Simulation summary

Within r2SCAN, BiGe<sub>2</sub>Mg<sub>3</sub>Pt<sub>3</sub> [I-4m2] is found to have an average volume per atom of 20 Å^3/atom. zinc cadmium selenocyanate (CdZn(SeCN)<sub>4</sub>) [I-4] was studied in r2SCAN, where its optical dielectric constant calculated with r2SCAN equals 3.41. Within r2SCAN+rVV10, mercurous sulfate (Hg<sub>2</sub>SO<sub>4</sub>) [C2/c] is found to have an average volume per atom of 17 Å^3/atom. In experiments on Hg2SO4 (P2/c), the volume is 16.59 Å³/atom (295 K, diffraction). Within r2SCAN, F<sub>11</sub>RbSb<sub>2</sub> [P-1] is found to have an average volume per atom of 15 Å^3/atom. Within r2SCAN, Ge<sub>2</sub>SiTe<sub>3</sub> [P3m1] is found to have an electron band mass of 0.17 m_e. AsClHg<sub>2</sub> [Pmma] was studied in r2SCAN+D4, where its conduction-band density of states effective mass equals 0.15 m_e, its minimum CB to CB+1 separation ΔE<sub>min</sub> around the CBM equals 1.06 eV, its m*<sub>e</sub> along the lightest axis equals 0.05 m_e, its electron effective mass in the heaviest direction equals 0.30 m_e, its CB to CB+1 separation ΔE at the CBM k-point equals 1.16 eV and its density of states effective mass of holes m<sub>dh</sub> equals 0.67 m_e. F<sub>6</sub>Sn<sub>2</sub>Sr [Cmcm] was studied in r2SCAN+rVV10, where its theoretical smallest direct band-gap energy E<sub>g</sub>,dir equals 3.10 eV. O<sub>6</sub>ReV [C2] was studied in r2SCAN+rVV10, where its ΔE<sub>f</sub> equals -1.9 eV atom⁻¹. CuS<sub>2</sub>Sc [P3m1] was studied in r2SCAN, where its optical dielectric constant equals 9.32, its wavenumber of the softest optical phonon equals 100 cm⁻¹, its frequency of the highest optical mode at the Γ point (LO–TO splitting included) equals 394 cm⁻¹, its greatest of the three principal refractive indices equals 3.05 and its maximum principal-axis Born charge Z* for Sc equals 4.54 e. CsBiTi2O6 [P4/mmm] was studied in r2SCAN+rVV10, where its total magnetic moment per atom equals 0.0 μ_B/atom. tetragonal yttrium fluorosulfide was studied in r2SCAN, where its bulk elastic modulus equals 114 GPa. Within r2SCAN+rVV10, chromium oxybromide (CrOBr) [Pmmn] is found to have a conduction-band density of states effective mass of 1.59 m_e, a m*<sub>e</sub> along the lightest axis of 1.08 m_e, an electron effective mass in the heaviest direction of 3.09 m_e, a CB to CB+1 separation ΔE at the CBM k-point of 0.53 eV, a density of states effective mass of holes m<sub>dh</sub> of 0.91 m_e and a lowest hole effective mass in any crystal direction of 0.49 m_e. BaNiO2 [Cmcm, no. 63] was studied in r2SCAN+U, where its average volume per atom equals 16 Å^3/atom. As measured, it has a volume of 15.66 Å³/atom (diffraction). Within HSE06, Br<sub>2</sub>InRb [P4/nmm] is found to have a theoretical energy band gap of 2.6 eV. Within r2SCAN+rVV10, As<sub>2</sub>BaMgO<sub>7</sub> [P2<sub>1</sub>/c] is found to have an average volume per atom of 14 Å^3/atom. Within Boltzmann equation in r2SCAN, neodymium tantalate (NdTaO<sub>4</sub>) [P2<sub>1</sub>/c] (temperature: 300) is found to have an average κ<sub>L</sub> (r2SCAN, 300 K) of 3.07 W/m·K, a r2SCAN BTE phonon thermal conductivity κ<sub>ph</sub> in the direction of poorest heat conduction at room temperature of 2.01 W/m·K, a max-to-min anisotropy ratio of the phonon thermal conductivity at room temperature from r²SCAN BTE calculations of 1.96, a mean fractional phonon linewidth ⟨Γ/ω⟩ at room temperature from r²SCAN of 2.7 % and a r2SCAN BTE coherent share of κ<sub>lat</sub> at room temperature of 17 %. Within r2SCAN, Fe<sub>2</sub>Nb [Fd-3m] is found to have a total magnetic moment per atom of 1.5 μ_B/atom. Within Boltzmann equation in r2SCAN, with K's mass set to 133, B<sub>3</sub>BeKN<sub>4</sub> [P-6m2] (temperature: 300, mass of: K, mass: 133.0) is found to have a relative coherence contribution to the lattice thermal conductivity at room temperature (BTE, r2SCAN, one element's mass changed) of 1 %, a four-phonon scattering fraction for heat-carrying modes at room temperature from the Boltzmann transport equation with r2SCAN and an altered atomic mass for one element of 16 % and a phonon MFP at 50% κ<sub>L</sub> accumulation at room temperature from the r2SCAN BTE with the atomic mass of one element modified of 23.8 nm. I<sub>6</sub>LaLi<sub>3</sub> [C2/m] was studied in r2SCAN+rVV10, where its theoretical energy band gap equals 3.5 eV. Within a calculation of effective masses (r2SCAN on HSE06+D3's structure, without spin-orbit coupling), Cd5Zr2S4Cl10 [P-3m1] is found to have an average hole effective mass of 1.50 m_e, a conduction-band density of states effective mass of 3.11 m_e, a m*<sub>e</sub> along the lightest axis of 0.64 m_e, a CB to CB+1 separation ΔE at the CBM k-point of 0.00 eV, a density of states effective mass of holes m<sub>dh</sub> of 5.29 m_e and a lowest hole effective mass in any crystal direction of 1.00 m_e. Within r2SCAN+rVV10, BiBr<sub>4</sub>Te<sub>2</sub> [P-1] is found to have a total magnetic moment per atom of 0.0 μ_B/atom. monoclinic yttrium oxytungstate was studied in HSE06, where its theoretical smallest direct band-gap energy E<sub>g</sub>,dir equals 4.89 eV. Cl<sub>3</sub>Cs<sub>2</sub>ISn [Cm] was studied in DD-r2SCANH with spin-orbit coupling, where its theoretical energy band gap equals 3.0 eV. Within r2SCAN, B<sub>2</sub>C<sub>4</sub>Li<sub>3</sub> [P-6m2] is found to have a total magnetic moment per atom of 0.0 μ_B/atom. Within r2SCAN, Br<sub>2</sub>Ca<sub>2</sub>S [P-3m1] is found to have an optical dielectric constant calculated with r2SCAN of 3.52. HfPr<sub>3</sub>Sb<sub>5</sub> [P6<sub>3</sub>/mcm] was studied in r2SCAN+rVV10, where its ΔE<sub>f</sub> equals -1.1 eV atom⁻¹. HgIn<sub>3</sub> [Pm-3m] was studied in r2SCAN, where its average volume per atom equals 26 Å^3/atom. Within PBE, ZrAu2Zn [Fm-3m] is found to have a theoretical energy band gap of 0.0 eV. BiKP2Se6 [Pc, no. 7] was studied in r2SCAN+rVV10, where its theoretical smallest direct band-gap energy E<sub>g</sub>,dir equals 1.58 eV. Zr5Sn2N3 [R-3m] was studied in r2SCAN+rVV10, from the Fermi surface, where its average Drude plasma frequency equals 4.22 eV. Within r2SCAN, Ga<sub>5</sub>Nb<sub>2</sub>Ni<sub>7</sub> [P-3m1] is found to have a ρ of 8.78 g cm⁻³, an E<sub>hull</sub> (compound itself excluded from the hull) of 23 meV per atom, a cohesive energy of 4.64 eV atom⁻¹ and an electronic DOS g(E<sub>F</sub>) of 0.64 per eV per atom. CaF6NaSc [P312, no. 149] was studied in r2SCAN, where its total magnetic moment per atom equals 0.0 μ_B/atom.